Calculated properties

DFT (r2SCAN) gives InScN$_{2}$ (R-3m) ((0001) plane strained biaxially by +1.5%, remaining dimensions unchanged) a strain energy of 7.761 meV atom⁻¹ and an average of the two in-plane principal stresses (tension taken as positive) of 7.079 GPa.
DFT (r2SCAN) gives MgCN2 (R-3m) (+3% uniaxial strain along [0001], other dimensions held) a ⟨d$_{NN}$⟩ of 1.480 Å, a shortest center-to-vertex distance in the N coordination polyhedron of 1.231 Å and a maximum distance from N to its first-shell neighbors of 1.231 Å.
BEEF-vdW predicts that HgLi$_{2}$S$_{2}$ (I4/mmm) has a calculated energy gap of 0.91 eV.
DFT-PBEsol gives Zn$_{3}$SrBaO$_{5}$ (Amm2) a mean atomic volume of 14.5 Å³/atom.
DFT (r2SCAN) gives BiBaSe$_{3}$ (Imma) an average DOS within approximately ±0.2 eV of the Fermi level of 0.210 states/eV per atom.
SevenNet-0 (machine-learned potential) gives AlIn$_{2}$ScN$_{4}$ (Cmmm) a wavenumber of the lowest-lying optical phonon at the Brillouin zone centre (negative if imaginary) of -160.8 cm⁻¹.
PET-OMat-S (machine-learned potential) gives Al$_{6}$Cu$_{2}$RhPt$_{3}$ (I4mm) ((001) plane strained biaxially by +2%, remaining dimensions unchanged) a wavenumber of the lowest-lying optical phonon at the Brillouin zone centre (negative if imaginary) of 25.41 cm⁻¹.
DFT-PBEsol predicts that NiTiSi (P-62m) has a mean atomic volume of 12.8 Å³/atom. Experimentally, NiTiSi (Pnma) has a volume of 13.19 Å³/atom (diffraction).
DFT (LDA) gives Ga$_{2}$Pt$_{2}$Rh (P-3m1) a C$_{33}$ of 284.9 GPa, a C$_{44}$ of 59.36 GPa, a VRH Poisson's ratio of 0.350, a speed of sound (longitudinal, polycrystalline) of 4.482 km/s, a transverse acoustic velocity v$_{T}$ in polycrystalline form of 2.151 km/s and an elastic Debye temperature θ$_{D}$ of 291.8 K.
DFT-PBEsol gives TiZrHfMg$_{3}$N$_{6}$ (C2) (remark: doubtful) an electron effective mass m* of 0.37 m_e.
DFT-PBEsol gives Cu2Sb-type MnAlGe (P4/nmm) (-2% biaxial strain in the (110) plane) (remark: without LO-TO splitting) a top zone-centre optical mode of 361 cm⁻¹.
GAM gives MoYRa$_{2}$O$_{6}$ (Fm-3m) (remark: without LO-TO splitting) a top zone-centre optical mode of 687 cm⁻¹.
r2SCAN-L gives L21 GaFe$_{2}$Cr a mean atomic volume of 11.3 Å³/atom. In experiments on it, the volume is 12.35 Å³/atom (diffraction).
hybrid DFT (HSE06) predicts that HgNiRhCd (F-43m) has an E$_{form}$ of -0.04 eV atom⁻¹.
DFT (r2SCAN) predicts that Ca2AlCoO5 (P1) (remark: not the ground state) has a mean atomic volume of 11.6 Å³/atom.
DFT (r2SCAN) gives inverse perovskite InSc$_{3}$N (remark: without LO-TO splitting) a top zone-centre optical mode of 476 cm⁻¹.